Formula & Symmetry & System & Method & Remark & Calculated E$_g$ [eV] & experiment \\
\hline
GaSrGeH & P3m1, #156 & +0.5% biaxial strain in the (0001) plane & HSE06@PBE & doubtful: the step to a band edge, which was taken from another method's bands, may not hold here & 1.0 & - \\
NiCoSi$_4$ & R$\bar{3}$m, #166 & - & LAK & - & 0.0 & - \\
2H-SiC & P63mc & +1% biaxial strain in the (10-10) plane & HSE06@PBE & - & 3.1 & unstrained SiC (2H, P63mc): band gap 3.33 eV (indirect) \\
GaCuNi & P3m1, #156 & - & PBEsol & - & 0.0 & - \\
rock-salt CaSe & Fm-3m & -3% biaxial strain in the (001) plane & PBE0 & - & 3.5 & unstrained CaSe (NaCl type, Fm-3m): band gap 3.85 eV (single crystal, 2 K, indirect, X conduction band to Γ valence band) \\
wurtzite ZnTe & - & +2.4% uniaxial strain along [0001], other dimensions held & HSE06 & - & 2.1 & ZnTe (P63mc): band gap 2.3 eV (nanostructure, micro-photoluminescence of single nanowires at room temperature) \\
Au$_2$Ag & I4/mcm, #140 & - & PBEsol & - & 0.0 & - \\
ZnKAs & P6$_3$/mmc, #194 & - & LAK & - & 1.2 & - \\
HfNiGe & F-43m & - & PBE+SOC & - & 0.6 & - \\
c-BP & - & -1.5% uniaxial strain along [110] & WC & - & 1.0 & unstrained BP (F-43m): band gap 2.0 eV (300 K) \\
zincblende CdS & - & +2% biaxial strain in the (111) plane, other dimensions held & revPBE+D3(BJ) & - & 1.1 & unstrained CdS (zincblende, F-43m): band gap 2.53 eV \\
B19 IrW & - & +0.75% biaxial strain in the (001) plane & PBE & - & 0.0 & - \\
hexagonal Na$_3$Sb & - & - & PBE0@PBE & - & 1.6 & band gap 1.1 eV (hexagonal, Na3As type, n-type) \\
rock-salt BaTe & Fm-3m & - & HSE06@PBE & - & 2.2 & - \\
B1 CaS & - & -1.5% biaxial strain in the (001) plane & PBE0 & - & 4.2 & unstrained CaS (Fm-3m): band gap 4.41 eV \\
MoMgN$_2$ & P6$_3$/mmc, #194 & +2% biaxial strain in the (0001) plane & PBEsol & - & 0.4 & - \\
2H-GeC & - & +2% biaxial strain in the (0001) plane & GW (G₀W₀@PBE) & - & 2.9 & - \\
ZnCdS$_2$ & P$\bar{4}$m2, #115 & - & GW (G₀W₀@PBE) & - & 2.4 & - \\
fluorite CaF$_2$ & - & -1.5% biaxial strain in the (001) plane, other dimensions held & HSE06 & - & 9.6 & unstrained CaF2 (Fm-3m): band gap 11.92 eV \\
wurtzite AlN & P6$_3$mc, #186 & - & PBE+D4 & - & 4.3 & band gap 6.2 eV (wurtzite, 300 K, direct) \\
Al$_2$GaP$_2$As & P3m1, #156 & +2% biaxial strain in the (0001) plane & PBE0 & - & 2.7 & - \\
ScAlN2 & P3m1 & +0.8% biaxial strain in the (0001) plane & TPSS & - & 3.3 & - \\
AlGaN$_2$ & R$\bar{3}$m, #166 & -0.8% uniaxial strain along [0001] & r2SCAN & - & 3.0 & - \\
Rb3Sb & Fm-3m & on the lattice of K3Sb & HSE06@PBE & - & 1.6 & Rb3Sb (cubic, Li3Bi type, Fm-3m): band gap 1.0 eV (p-type) \\